SCAN gives rhombohedral lanthanum aluminate [R-3c] (shear strain of +4.5% between the [0001] and [11-20] directions) a hole effective mass (harmonic mean over directions) of 1.448 m_0, a median optical excitation energy of 9.738 eV, an E_strained − E_unstrained of 7.212 meV/atom and a shear stress of 5.087 GPa.
r2SCAN gives cubic CsPbBr3 [Pm-3m] a hole effective mass (harmonic mean over directions) of 0.178 m_0. When CsPbBr3 (Pnma) is measured, the hole mass is 0.26 m_e (angle-resolved photoelectron spectroscopy).
r2SCAN gives monoclinic InAl2Ga2Sb5 [Cc] a hole effective mass (harmonic mean over directions) of 0.127 m_0 and an energy per atom referenced to the Imm2 atomic arrangement of -0.856 meV/atom.
PBEsol predicts that tetragonal AcInOS2 [P4/nmm] has a hole effective mass (harmonic mean over directions) of 0.590 m_0.
rVV10 gives triclinic C8H6I4 [P-1] a hole effective mass (harmonic mean over directions) of 1.106 m_0, an isotropic shear modulus μ (Hill approximation) of 5.35 GPa, a Hill-averaged Young's modulus of 14.28 GPa and a polycrystalline Poisson's ratio ν (Hill average) of 0.333.
LDA predicts that trigonal BaMgAg2Ta2O8 [P-3] (remark: doubtful) has a hole effective mass (harmonic mean over directions) of 4.342 m_0.
r2SCAN gives MgCdS2 [P3m1] (on the lattice of MgZnS2) a hole effective mass (harmonic mean over directions) of 0.589 m_0.
PBEsol predicts that MgCd3Zn2Se6 [P3m1] has a hole effective mass (harmonic mean over directions) of 0.281 m_0, an isotropic shear modulus μ (Hill approximation) of 17.18 GPa, a Hill-averaged Young's modulus of 46.61 GPa, a C11 of 76.19 GPa and a C12 of 43.22 GPa.
r2SCAN gives tetragonal Bi2O2Se (bismuth oxyselenide) [I4/mmm] a hole effective mass (harmonic mean over directions) of 0.514 m_0. When it is measured, the hole mass is 0.3 m_e (single crystal, transverse, ARPES).
PBEsol predicts that Sc2S3 [Fddd] (+1.2% biaxial strain in the (001) plane) has a hole effective mass (harmonic mean over directions) of 0.406 m_0, an E_strained − E_unstrained of 2.294 meV/atom and an avg. in-plane stress (+ = tension) of 1.463 GPa.
r²SCAN+D3(BJ) predicts that monoclinic C6H3F3 [C2/c] (remark: doubtful) has a hole effective mass (harmonic mean over directions) of 6.914 m_0.
r2SCAN gives bct-boron nitride a hole effective mass (harmonic mean over directions) of 0.653 m_0.